Computed values

At the r2SCAN level, Nb3Al [#63] shows a formation enthalpy of -0.2 eV atom⁻¹. Experimentally, Nb3Al (Pm-3n) has a formation enthalpy of -77 kJ/mol (powder, 298 K, Knudsen effusion vapour pressure).

At the r2SCAN level, Sc2BiO [#129] shows a formation enthalpy of -2.0 eV atom⁻¹.

At the r2SCAN+rVV10 level, CuInSiTe4 [#82] shows a formation enthalpy of -0.2 eV atom⁻¹.

At the r2SCAN level, Y3Pt4Si4 [#71] shows a formation enthalpy of -1.2 eV atom⁻¹.

At the r2SCAN level, SrCu2Zn3 [#191] shows a formation enthalpy of -0.2 eV atom⁻¹.

At the r2SCAN level, Ca2Pd3Au [#166] shows a formation enthalpy of -0.7 eV atom⁻¹.

At the PBEsol level, Sc2GeN [#194] shows a formation enthalpy of -1.4 eV atom⁻¹.

According to r2SCAN+rVV10, MnPt2Se6 [C2/m] has a formation enthalpy of -0.5 eV atom⁻¹.

According to r2SCAN, Cu7Au5 [#12] has a formation enthalpy of 0.0 eV atom⁻¹.

At the r2SCAN level, Ni4Cu2GeSi [#123] shows a formation enthalpy of -0.2 eV atom⁻¹.

At the r2SCAN level, LaPt2Al2 [#139] shows a formation enthalpy of -1.2 eV atom⁻¹.

At the r2SCAN0 level, Ga7Rh8RuF48 [#148] shows a formation enthalpy of -2.5 eV atom⁻¹.

According to r2SCAN, Gd2Co2Hg [#65] has a formation enthalpy of -0.3 eV atom⁻¹.

At the r2SCAN level, Pd3Tl [Pm-3m] shows a formation enthalpy of -0.2 eV atom⁻¹.

According to r2SCAN, Y3Tl [#221] has a formation enthalpy of -0.3 eV atom⁻¹.

At the r2SCAN level, TbPt2Cu3 [#191] shows a formation enthalpy of -0.6 eV atom⁻¹.